First-principles data

Crystal	Space group	System	Method	Remark	Result	experimental value
Al4AsPSb2	P3m1	-	rev-vdW-DF2	-	mean electron effective mass 0.20 electron masses	-
HgMn3S2Se2	R3m	-	GGA-PBEsol	not the ground state	density of states within about 0.2 eV of the Fermi level 0.332 states/eV per atom; spin polarisation near the Fermi level -61.03 %; largest spin moment on one atom 4.348 μB	-
PbSe2	I4/mcm	at 1 GPa	LDA	-	calculated band gap 0.00 eV	-
As3Ge2Mg2P	C2	-	LDA	-	volume 23.9 Å³ per atom	-
CoHf2IrSi4Zr2	C222	-	BEEF-vdW	-	volume 17.1 Å³ per atom	-
Zn3Al	R-3m	-	HSE	without LO-TO splitting	highest zone-center phonon frequency 253 cm⁻¹	-
AgBa2LiP2	C2/m	-	r²SCAN	doubtful	mean electron effective mass 0.41 electron masses	-
Ni3RuY2	R-3m	-	HSE	-	volume 15.6 Å³ per atom	-
ZnP2	I4122	-	GGA-PBEsol	-	hole mass (harmonic mean over directions) 0.246 m_e; shear modulus (Hill average) 41.71 GPa; Young's modulus (Hill average) 103.7 GPa; elastic constant C11 88.81 GPa; elastic constant C12 57.71 GPa	ZnP2 (P21/c): hole mass = 4.27 m_e (along a, exciton reflectivity and transmission spectra); ZnP2 (P43212): shear modulus = 39.3 GPa (by ultrasound, on a single crystal)
CdHg4S5	I-4m2	-	TASK	-	hole mass (harmonic mean over directions) 0.201 m_e	-
In6N3PAs2	P31m	at 2 GPa	PET-MAD-S 1.6 (machine-learned potential)	without LO-TO splitting	highest zone-center phonon frequency 520 cm⁻¹	-
Ag5BrI4	I4/mmm	-1% biaxial strain in the (110) plane	GGA-PBEsol	without LO-TO splitting	highest zone-center phonon frequency 133 cm⁻¹	-
HP1-silicon disulfide	P21/c	pressurized to 2 GPa	HSE06+D3	-	calculated smallest direct gap 4.103 eV	-
Cd4Se5TeZn2	P3m1	pressurized to 0.5 GPa	SevenNet-0 (machine-learned potential)	-	lowest optical phonon at the zone centre (negative if imaginary) 20.94 cm⁻¹	-
Mg2OS	Pmmn	pressurized to 4 GPa	GGA-PBEsol	-	volume 13.3 Å³ per atom	-
Al3Cu2Y	P6/mmm	-	r²SCAN	without LO-TO splitting	highest zone-center phonon frequency 473 cm⁻¹	-